Simulation summary

At the DFT (PBEsol) level, orthorhombic ZrWGe2Si2 (Amm2, #38) shows a calculated band gap of 0.00 eV. At the DFT (PBEsol) level, TiCo4Ni3Si4 (Pm) shows a calculated band gap of 0.00 eV. At the PBE0@PBE level, cubic LuBiAl2O6 (Fm-3m, #225) (at a pressure of 9 GPa) shows a calculated band gap of 4.85 eV. According to HSE06@PBE, Cd2STe (P-4m2) (+1% biaxial strain in the (110) plane) has a calculated band gap of 1.07 eV. At the GW (G0W0@PBE) level, orthorhombic ordered Sn0.5Ge0.5O2 (Cmmm, #65) (ε_[001] = +1.5%, uniaxial) shows a calculated band gap of 2.41 eV. According to DFT (PBE), hexagonal Hf2S (P63/mmc, #194) (at a pressure of 4 GPa) has a calculated band gap of 0.00 eV. At the DFT (r2SCAN) level, orthorhombic GeTe shows a calculated band gap of 0.27 eV. In the lab, GeTe (R3m) shows an optical gap of 0.8 eV (crystalline, approximate absorption edge, probably Burstein-shifted above the true gap). At the r²SCAN+D3(BJ) level, wurtzite AlSb (P63mc) shows a calculated band gap of 1.43 eV. When AlSb (F-43m) is measured, the band gap is 1.63 eV (300 K). At the hybrid DFT (HSE06) level, HgTe (P3221) shows a calculated band gap of 1.07 eV. In experiments on HgTe (F-43m), the band gap is 0.0 eV (300 K). At the hybrid DFT (HSE06) level, SnSi3 (Pmn21) shows a calculated band gap of 0.75 eV. According to r²SCAN+rVV10, HfSn2SiO8 (Cmm2) (-0.75% uniaxial strain along [010]) has a calculated band gap of 2.67 eV. At the HSE03 level, hexagonal AuGaS2 (P-6m2, #187) shows a calculated band gap of 0.00 eV. According to DFT (PBE), AlGa3O6 (R3) (+1% biaxial strain in the (0001) plane) has a calculated band gap of 2.88 eV. In experiments on Al0.5Ga1.5O3 (alloy, monoclinic beta, C2/m), the band gap is 5.15 eV (film, XPS energy loss onset). According to GW (G0W0@PBEsol), monoclinic ZrPtS4 (P2/m, #10) (-2% equibiaxial strain in (100)) has a calculated band gap of 1.10 eV. According to revPBE, Tl2ClBr (P4/mmm) has a calculated band gap of 2.13 eV. According to DFT (PBE), orthorhombic In3SbAs2 (Imm2, #44) has a calculated band gap of 0.00 eV. According to DFT (PBEsol), trigonal Sn3SeTe2 (P-3m1, #164) (at the lattice parameters of Pb3SeTe2) (remark: doubtful: the gap is so narrow that the bands may be crossed or inverted) has a calculated band gap of 0.02 eV. At the GW (G0W0@PBE) level, orthorhombic ordered Al0.5Ga0.5P0.5As0.5 (Pmc21, #26) (at a pressure of 2 GPa) (remark: doubtful: the k-points may have missed a band edge, or a crossing of bands) shows a calculated band gap of 1.79 eV. According to PBE+rVV10L, CuGaO2 (P4/mmm) has a calculated band gap of 0.00 eV. Measurements on CuGaO2 (phase not stated) find an optical gap of 3.6 eV (direct absorption edge, at F and L points). At the PBE0 level, InScN2 (P3m1) shows a calculated band gap of 3.20 eV. According to RPBE, monoclinic ordered Mg0.5Zn0.5WO4 (P2, #3) has a calculated band gap of 3.19 eV. According to DFT (PBE), 24R-SiC (+3.6% equibiaxial strain in (0001)) has a calculated band gap of 1.47 eV. Experimentally, unstrained SiC (24R, R3m) has a band gap of 2.73 eV (indirect, exciton energy gap (exciton binding energy not added), low temperature, optical absorption and luminescence). According to rev-vdW-DF2, trigonal TaMoSTe3 (P3m1, #156) (ε_[1-100] = -2.4%, uniaxial) has a calculated band gap of 0.00 eV. At the DFT (PBE) level, rhombohedral SbFeO3 (R3c, #161) (+1.5% shear deformation between [11-20] and [0001]) shows a calculated band gap of 1.04 eV. At the DFT (PBE) level, orthorhombic Ga5AlAs6 (C222, #21) (+1% equibiaxial strain in (001)) shows a calculated band gap of 0.26 eV. At the GW (G0W0@LDA) level, 2H-WSe2 (P63/mmc) (-1% biaxial strain in the (0001) plane) (remark: doubtful) shows a calculated band gap of 1.36 eV. Experimentally, unstrained WSe2 (2H, P63/mmc) has a band gap of 1.2 eV (bulk, indirect). At the HSE06@PBE level, trigonal Cd2ZnTe3 (P3m1, #156) (-2.4% equibiaxial strain in (0001)) shows a calculated band gap of 1.27 eV. At the DFT (PBEsol) level, tetragonal ordered Ba0.5Sr0.5HfO3 (P4/mmm, #123) (-0.8% equibiaxial strain in (001)) shows a calculated band gap of 3.65 eV. At the GFN1-xTB (tight binding) level, hexagonal ordered MoS1.5Se0.5 (P-6m2, #187) (P-6m2 ordering, 20% unlike pairs) (remark: doubtful: it relaxed to a cell whose proportions differ from the given one's by over 8%) shows a calculated band gap of 0.02 eV. In the lab, MoS1.5Se0.5 (alloy, P63/mmc) shows an optical gap of 1.79 eV (1 layer, photoluminescence). According to DFT (PBEsol), rock-salt VO (Fm-3m) has a calculated band gap of 0.00 eV. At the r²SCANh level, monoclinic Mn2TiMoO7 (Cm, #8) shows a calculated band gap of 1.36 eV. According to hybrid DFT (HSE06), hexagonal Y7GaN8 (P-6m2, #187) has a calculated band gap of 2.07 eV.